Computed values

HSE06+D3 gives monoclinic C₇H₈N₄S (P2₁) (under 2 GPa pressure) a crystallographic density Dx of 1.698 g/cc, a mean NN distance of 1.186 Å, a distance from nitrogen to the closest atom in its first coordination shell of 1.025 Å, a first-shell N bond distance (max.) of 1.444 Å and a ΔV/V of -13.40 %.
r²SCAN gives tetragonal V₃Mn₂Al (P4/mmm) a crystallographic density Dx of 6.449 g/cc, a mean NN distance of 2.488 Å, a lattice parameter along the a axis of 2.866 Å, a unit-cell parameter c of 9.081 Å and a mean distance d_avg of the 14 nearest atoms from the Mn site of 2.652 Å.
r²SCAN predicts that rhombohedral Rb₂KIn₃Sb₂ (R3̄m) has a crystallographic density Dx of 4.692 g/cc, a mean NN distance of 3.338 Å, a lattice parameter along the a axis of 6.149 Å, a unit-cell parameter c of 25.87 Å and a mean distance d_avg of the 2 nearest atoms from the In site of 3.075 Å.
GGA-PBEsol predicts that rhombohedral NaScTe₂ (R3̄m) has a crystallographic density Dx of 4.788 g/cc, a mean NN distance of 2.981 Å, a lattice parameter along the a axis of 4.170 Å, a unit-cell parameter c of 22.33 Å and a mean distance d_avg of the 6 nearest atoms from the Sc site of 2.914 Å.
r²SCAN predicts that tetragonal Au₅Cd₄ (I4/mmm) (remark: doubtful) has a crystallographic density Dx of 14.09 g/cc.
r²SCAN predicts that MoNi3 (R-3m) has a crystallographic density Dx of 9.411 g/cc, a mean NN distance of 2.503 Å, a lattice parameter along the a axis of 2.584 Å, a unit-cell parameter c of 24.90 Å and a mean distance d_avg of the 12 nearest atoms from the Ni site of 2.557 Å.
r²SCAN gives Pb2Si7C (R3m) a crystallographic density Dx of 4.825 g/cc, a mean NN distance of 2.283 Å, a lattice parameter along the a axis of 3.911 Å, a unit-cell parameter c of 48.55 Å and a mean distance d_avg of the 4 nearest atoms from the Pb site of 2.525 Å.
HSE06 gives triclinic AgAlSiTe₂Se₂ (P1) a crystallographic density Dx of 4.786 g/cc, a mean NN distance of 2.428 Å, a lattice parameter along the a axis of 6.897 Å, a b lattice parameter of 6.895 Å and a unit-cell parameter c of 13.39 Å.
GGA-PBEsol predicts that orthorhombic Ru₅Ge (Cmmm) has a crystallographic density Dx of 11.79 g/cc, a mean NN distance of 2.595 Å, a lattice parameter along the a axis of 3.755 Å, a b lattice parameter of 11.52 Å, a unit-cell parameter c of 3.767 Å and a mean distance d_avg of the 12 nearest atoms from the Ru site of 2.672 Å.
r²SCAN predicts that tetragonal PbHfO₃ (I4/m) has a crystallographic density Dx of 8.538 g/cc, a mean NN distance of 2.012 Å, a lattice parameter along the a axis of 13.08 Å, a unit-cell parameter c of 3.943 Å and a minimum nearest-neighbour distance for Pb of 2.224 Å.
GGA-PBEsol gives pyrite-type MgSe2 (Pa-3) a crystallographic density Dx of 4.567 g/cc, a mean NN distance of 2.492 Å, a lattice parameter along the a axis of 6.423 Å and a mean distance d_avg of the 4 nearest atoms from the Se site of 2.625 Å.
r²SCAN gives tetragonal CaCu₂Sn₂ (I4/mmm) a crystallographic density Dx of 6.302 g/cc, a mean NN distance of 2.744 Å, a lattice parameter along the a axis of 4.384 Å, a unit-cell parameter c of 11.09 Å and a minimum nearest-neighbour distance for Sn of 2.578 Å.
GGA-PBEsol predicts that trigonal Ag₂V₂TiSe₆ (P3̄1m) has a crystallographic density Dx of 6.388 g/cc, a mean NN distance of 2.573 Å, a lattice parameter along the a axis of 6.148 Å, a unit-cell parameter c of 6.665 Å and a mean distance d_avg of the 6 nearest atoms from the V site of 2.546 Å.
GGA-PBEsol gives trigonal Mg₃Be₃Se₅Te (P3m1) a crystallographic density Dx of 3.864 g/cc, a mean NN distance of 2.341 Å, a lattice parameter along the a axis of 3.949 Å, a unit-cell parameter c of 19.81 Å and a mean distance d_avg of the 4 nearest atoms from the Be site of 2.346 Å.
GGA-PBEsol predicts that triclinic Fe₄Co₆MnPd₅ (P1̄) has a crystallographic density Dx of 9.848 g/cc, a mean NN distance of 2.538 Å, a lattice parameter along the a axis of 5.185 Å, a b lattice parameter of 5.185 Å, a unit-cell parameter c of 8.543 Å and a mean distance d_avg of the 12 nearest atoms from the Mn site of 2.609 Å.
r²SCAN gives rutile IrO₂ a crystallographic density Dx of 11.54 g/cc, a mean NN distance of 1.967 Å, a lattice parameter along the a axis of 4.507 Å, a unit-cell parameter c of 3.178 Å and a mean distance d_avg of the 6 nearest atoms from the Ir site of 1.991 Å. When IrO2 (P42/mnm) is measured, the density is 11.7 g/cm³ and a = 4.499, c = 3.153 Å (rutile, 300 K, synchrotron powder XRD).
HSE06 predicts that orthorhombic Pb₂BiInS₅ (Cmc2₁) has a crystallographic density Dx of 6.464 g/cc, a mean NN distance of 2.607 Å, a lattice parameter along the a axis of 4.046 Å, a b lattice parameter of 18.49 Å, a unit-cell parameter c of 12.34 Å and a mean distance d_avg of the 8 nearest atoms from the Pb site of 3.208 Å.
r²SCAN predicts that tetragonal Ca₂CrO₄ (I4/mmm) has a crystallographic density Dx of 3.974 g/cc, a mean NN distance of 2.002 Å, a lattice parameter along the a axis of 3.694 Å, a unit-cell parameter c of 12.01 Å and a mean distance d_avg of the 6 nearest atoms from the Cr site of 1.887 Å.
GGA-PBEsol predicts that monoclinic Fe₂S₃ (P2₁/m) has a crystallographic density Dx of 5.136 g/cc, a mean NN distance of 2.196 Å, a lattice parameter along the a axis of 5.596 Å, a b lattice parameter of 3.283 Å, a unit-cell parameter c of 7.413 Å and a conventional unit cell angle β of 99.24 degrees. Experimentally, Fe2S3 (phase not stated) has a density of 4.3 g/cm³ (293 K).
r²SCAN gives cubic Sc₃Si (Pm3̄m) a crystallographic density Dx of 3.393 g/cc, a mean NN distance of 3.044 Å, a lattice parameter along the a axis of 4.305 Å and a mean distance d_avg of the 12 nearest atoms from the Sc site of 3.044 Å.
r²SCAN predicts that tetragonal Cu₂GePbP₄ (I4̄) has a crystallographic density Dx of 5.428 g/cc, a mean NN distance of 2.314 Å, a lattice parameter along the a axis of 5.430 Å, a unit-cell parameter c of 11.01 Å and a mean distance d_avg of the 4 nearest atoms from the Cu site of 2.260 Å.
GGA-PBEsol gives orthorhombic BeCu₂PbTe₄ (Ama2) a crystallographic density Dx of 6.497 g/cc, a mean NN distance of 2.537 Å, a lattice parameter along the a axis of 8.430 Å, a b lattice parameter of 8.484 Å and a unit-cell parameter c of 12.21 Å.
r²SCAN gives rhombohedral Al₅N₂PAs₂ (R3m) (R3m-ordered, unlike-pair fraction 30%) a crystallographic density Dx of 3.365 g/cc, a mean NN distance of 2.123 Å, a lattice parameter along the a axis of 3.615 Å and a unit-cell parameter c of 89.92 Å.
r²SCAN predicts that Rh3Cu2Ag2 (Amm2) has a crystallographic density Dx of 10.90 g/cc, a mean NN distance of 2.647 Å, a lattice parameter along the a axis of 3.832 Å, a b lattice parameter of 3.832 Å and a unit-cell parameter c of 27.05 Å.